Calculated properties

With HSE06, we obtain for MgZn$_{2}$As$_{2}$ [P-3m1, No. 164] a calculated band gap of 0.7 eV.
Calculations on BaO [F-43m] with HSE06 yield a calculated band gap of 3.6 eV. In the lab, BaO (NaCl structure, Fm-3m) shows a band gap of 3.98 eV (2 K, direct, at X).
Calculations on InAlO$_{3}$ [R3m, No. 160] with r²SCAN yield a calculated band gap of 2.9 eV.
With r²SCAN+rVV10, we obtain for CsNdSe2 [P63/mmc] (remark: 4f levels left out) a calculated band gap of 2.2 eV.
With r²SCAN+U, we obtain for manganous fluoride [Pbca, No. 61] a calculated band gap of 4.0 eV. As measured, MnF2 (rutile, P42/mnm) has a band gap of 9.0 eV.
Calculations on CsSiCl$_{2}$F$_{3}$ [R3, No. 146] with HSE06 yield a calculated band gap of 7.5 eV.
Calculations on CdZn$_{4}$S$_{5}$ [P3m1, No. 156] with G0W0 with spin-orbit coupling yield a calculated band gap of 2.8 eV. In experiments on CdZn4S5 (alloy, F-43m), the band gap is 3.25 eV (film, 190 nm, optical absorption).
With r²SCAN+rVV10, we obtain for CsHf$_{2}$Zr$_{2}$N$_{5}$ [P6$_{3}$/mmc, No. 194] a calculated band gap of 0.0 eV.
With HSE06, we obtain for ScBO3 [C2/c] a calculated band gap of 6.4 eV.
With r²SCAN, we obtain for Rb2Pt2CuAg [Pmmn] a calculated band gap of 0.0 eV.
With r²SCAN+rVV10, we obtain for scheelite-type strontium molybdate(VI) a calculated band gap of 4.1 eV.
With HSE06, we obtain for Sr$_{4}$Ga$_{6}$O$_{12}$(O$_{2}$) [R3m, No. 160] a calculated band gap of 4.1 eV.
With r²SCAN+U, we obtain for NiVO$_{3}$ [P-1, No. 2] a calculated band gap of 1.2 eV.
Calculations on Gd$_{7}$HfV$_{7}$SiO$_{32}$ [Fmm2, No. 42] with HSE06 yield a calculated band gap of 4.3 eV.
With r²SCAN, we obtain for BaCa$_{2}$H$_{5}$F [P-62m, No. 189] a calculated band gap of 3.6 eV.
With HSE06, we obtain for NaCu2Ta4O12 [Immm] a calculated band gap of 0.5 eV.
With HSE06, we obtain for Rb3TlCu2Nb2O2Te6 [P21] a calculated band gap of 1.9 eV.
Calculations on Li$_{2}$PbO$_{2}$ [P-1, No. 2] with HSEsol yield a calculated band gap of 2.8 eV.
Calculations on YSc7V8O32 [I-42m] with HSE06 yield a calculated band gap of 4.3 eV.
Calculations on ZnAl4As4Te [Cmc21] with r²SCAN yield a calculated band gap of 2.1 eV.
Calculations on Sr$_{6}$Mg$_{2}$As$_{2}$Te$_{5}$ [R-3m, No. 166] with HSE06 yield a calculated band gap of 2.1 eV.
With HSE06+D3, we obtain for Zn$_{3}$Ga$_{8}$O$_{3}$N$_{8}$HF [Pmn2$_{1}$, No. 31] a calculated band gap of 2.5 eV.
Calculations on BiRhS [P2$_{1}$3, No. 198] with HSE06 yield a calculated band gap of 0.9 eV.
With r²SCAN+rVV10, we obtain for Sc2Sn3Br12 [P21/m] a calculated band gap of 2.6 eV.
With HSE06, we obtain for K$_{3}$LiMgNiAs$_{2}$S$_{2}$ [P222$_{1}$, No. 17] a calculated band gap of 1.4 eV.
With r²SCAN, we obtain for Pd$_{3}$Pt$_{3}$BBi$_{2}$ [P-62m, No. 189] a calculated band gap of 0.0 eV.
With HSE06, we obtain for Ba$_{4}$WO$_{7}$ [C2/c, No. 15] a calculated band gap of 3.9 eV.
With DD-RSH-CAM with spin-orbit coupling, we obtain for SiTe2 [R3] a calculated band gap of 2.1 eV.
With r²SCAN, we obtain for LiSr$_{4}$GdAg$_{6}$(AsO$_{4}$)$_{6}$ [P-1, No. 2] a calculated band gap of 1.9 eV.
Calculations on Li$_{3}$Pr$_{4}$CuMo$_{8}$O$_{32}$ [C2, No. 5] with r²SCANh (remark: 4f levels left out) yield a calculated band gap of 1.9 eV.
With r²SCAN, we obtain for Rb$_{2}$TcO$_{4}$ [I4/mmm, No. 139] a calculated band gap of 0.1 eV.
Calculations on InAlAs$_{2}$ [R3m, No. 160] with HSE06 yield a calculated band gap of 1.3 eV.